According to vdW-DF, Rb₂PtH₆ in Fm3̄m (lattice parameters set to Cs₂PtH₆ values) has a Poisson's ratio (Voigt–Reuss–Hill average) of 0.191, a longitudinal acoustic velocity (polycrystalline average) of 2.124 km s⁻¹, an aggregate shear-wave velocity VS of 1.313 km s⁻¹ and a ΘD (elastic) of 156.2 K.
At the AM05 level, AuAl₅S₈ in F4̄3m shows a Poisson's ratio (Voigt–Reuss–Hill average) of 0.328, a longitudinal acoustic velocity (polycrystalline average) of 6.066 km s⁻¹, an aggregate shear-wave velocity VS of 3.069 km s⁻¹ and a ΘD (elastic) of 387.3 K.
At the r2SCAN meta-GGA level, LaIn₃ in Pm3̄m shows a Poisson's ratio (Voigt–Reuss–Hill average) of 0.264, a longitudinal acoustic velocity (polycrystalline average) of 3.595 km s⁻¹, an aggregate shear-wave velocity VS of 2.036 km s⁻¹ and a ΘD (elastic) of 224.5 K. Experimentally, LaIn3 (Pm-3m) has a Debye temperature of 168.5 K (calorimetric, from lattice specific heat above 20 K).
At the DFT-LDA level, GaAs shows a Poisson's ratio (Voigt–Reuss–Hill average) of 0.241, an empirically estimated Vickers hardness of 6.934 GPa, a longitudinal acoustic velocity (polycrystalline average) of 4.990 km s⁻¹, an aggregate shear-wave velocity VS of 2.914 km s⁻¹ and a ΘD (elastic) of 342.3 K. Experiment gives it a Poisson's ratio of 0.24, a Vickers hardness of 6.8 GPa (load 0.5 N, 295 K), a longitudinal speed of sound of 5150 m/s, a transverse speed of sound of 3.35 km/s (300 K) and a Debye temperature of 344 K (cubic).
According to DFT-LDA, Cs₂SnBr₆ in Fm3̄m (lattice parameters set to Cs₂SnI₆ values) has a Poisson's ratio (Voigt–Reuss–Hill average) of 0.036, a longitudinal acoustic velocity (polycrystalline average) of 1.036 km s⁻¹, an aggregate shear-wave velocity VS of 0.719 km s⁻¹ and a ΘD (elastic) of 67.65 K.
At the r2SCAN meta-GGA level, TiC in Fm3̄m (lattice parameters set to TiN values) shows a Poisson's ratio (Voigt–Reuss–Hill average) of 0.229, a longitudinal acoustic velocity (polycrystalline average) of 11.04 km s⁻¹, an aggregate shear-wave velocity VS of 6.548 km s⁻¹ and a ΘD (elastic) of 1020 K. Experimentally, unstrained TiC (Fm-3m) has a longitudinal speed of sound of 10.09 km/s (ceramic, 96% dense, pulse-echo ultrasonic), a transverse speed of sound of 6.1 km/s (ceramic, 96% dense, pulse-echo ultrasonic) and a Debye temperature of 845 K (calorimetric, per gram-atom basis, average or preferred value, low-temperature heat capacity). Experimentally, unstrained TiC (NaCl type, Fm-3m) has a Poisson's ratio of 0.191 (293 K).
According to DFT-LDA, SrMgGe in F-43m has a Poisson's ratio (Voigt–Reuss–Hill average) of 0.279, a longitudinal acoustic velocity (polycrystalline average) of 4.348 km s⁻¹, an aggregate shear-wave velocity VS of 2.408 km s⁻¹ and a ΘD (elastic) of 265.9 K.
According to r2SCAN meta-GGA, RbAu in Pm3̄m (lattice parameters set to CsAu values) has a Poisson's ratio (Voigt–Reuss–Hill average) of 0.192, a longitudinal acoustic velocity (polycrystalline average) of 1.643 km s⁻¹, an aggregate shear-wave velocity VS of 1.014 km s⁻¹ and a ΘD (elastic) of 98.07 K.